{"compound": "La₂Co₃I", "space_group": "P3̄m1", "system": "double counting: fixed, kelvin: 600", "method": "PBEsol+DMFT at 600 K with a fixed double counting", "minimum of the magnetic-ion character at the VBM and at the CBM (DMFT, 0 if gapless or if the gap is set by a wide band) [%]": 0.0}
{"compound": "ZrNi₄Sn", "space_group": "F4̄3m", "method": "DFT (r2SCAN)", "calculated energy gap [eV]": 0.00}
{"compound": "LuCd₃", "space_group": "Cmcm", "method": "DFT (r2SCAN)", "ΔHf [eV per atom]": -0.25}
{"compound": "Ta3SI7", "space_group": "Cm", "method": "r2SCAN+rVV10", "V/N [Å^3/atom]": 30.5}
{"compound": "HgAu₂SnSe₄", "space_group": "I222", "method": "r2SCAN+rVV10", "energy relative to competing phases [meV per atom]": 46}
{"compound": "CsCr₂Cl₄F₃", "space_group": "I4₁/amd", "method": "r2SCAN+U+rVV10", "maximum local moment m_max [μB]": 2.31, "net magnetization [T]": 0.00, "energy by which FM order is favored over the best competing order [meV per magnetic atom]": -10}
{"compound": "RbInGeTe4", "space_group": "I-4", "method": "DFT (r2SCAN)", "magnetic moment [Bohr magnetons per atom]": 0.00}
{"compound": "Cs₂KScBr₆", "space_group": "Fm3̄m", "method": "r2SCAN+rVV10", "calculated minimum direct band gap [eV]": 3.72}
{"compound": "C16 Zr₂Ni", "space_group": "I4/mcm", "method": "DFT (PBE)", "shear modulus G [GPa]": 20, "Young's modulus [GPa]": 56, "experiment": "Zr2Ni (I4/mcm): Young's modulus = 76.82 GPa (polycrystal, film, nanoindentation)"}
{"compound": "CoVO₃", "space_group": "Cmcm", "method": "r2SCAN+U", "D_calc [g/cm³]": 3.72, "energy relative to competing phases [meV per atom]": 44}
{"compound": "PdAs₂O₆", "space_group": "P3̄1m", "method": "hybrid DFT (HSE06)", "calculated energy gap [eV]": 3.50}
{"compound": "AgBe3AlO5", "space_group": "R3m", "method": "DFT (r2SCAN)", "magnetic moment [Bohr magnetons per atom]": 0.00}
{"compound": "CaV₄O₅", "space_group": "I4/m", "method": "DFT (r2SCAN)", "magnetic moment [Bohr magnetons per atom]": 0.00}
{"compound": "GaP3O9", "space_group": "P-6c2", "method": "DFT (r2SCAN)", "ΔHf [eV per atom]": -2.27}
{"compound": "LuV₂Ga₄", "space_group": "I4/mmm", "method": "DFT (r2SCAN)", "V/N [Å^3/atom]": 16.1}
{"compound": "Ti₂CF₂", "space_group": "P3̄m1", "method": "r2SCAN+rVV10", "magnetic moment [Bohr magnetons per atom]": 0.00}
{"compound": "CaCu", "space_group": "P21/m", "method": "DFT (r2SCAN)", "D_calc [g/cm³]": 3.65, "energy relative to competing phases [meV per atom]": -10, "E_coh per atom [eV per atom]": 3.10, "density of states at the Fermi level [per eV per atom]": 0.48, "experiment": "density = 3.53 g/cm³ (β, X-ray diffraction)"}
{"compound": "Nb₃Ni₃SiB₂", "space_group": "P6̄2m", "method": "DFT (r2SCAN)", "V/N [Å^3/atom]": 11.8}
{"compound": "V3ReB4", "space_group": "Cm", "method": "DFT (PBE)", "ΔHf [eV per atom]": -0.75}
{"compound": "Tl2SiCl6", "space_group": "Fm-3m", "method": "a fit to the RPA's screening (on r2SCAN's bands)", "inverse screening length [Å⁻¹]": 1.28}
{"compound": "FeTaO₄", "space_group": "I4₁md", "method": "hybrid DFT (HSE06)", "calculated minimum direct band gap [eV]": 3.63}
{"compound": "Ba₂ScVO₆", "space_group": "Fm3̄m", "method": "G0W0 from r2SCAN, before the exciton", "calculated Eg (G0W0, no excitonic correction) [eV]": 2.71}
{"compound": "CsInBr₂", "space_group": "Cmcm", "method": "r2SCAN+rVV10", "ΔHf [eV per atom]": -1.37}
{"compound": "NaLiBeF₄", "space_group": "P6₃", "method": "DD-r2SCANH", "calculated energy gap [eV]": 13.30}